Simulation summary

At the DFT (LDA) level, La2Mn2O3Se2 in I4/mmm (-3% uniaxial strain along [100], other dimensions held) shows a calculated electronic band gap of 0.31 eV. In the lab, unstrained La2Mn2O3Se2 (I4/mmm) shows an optical gap of 1.38 eV (powder, absorption onset).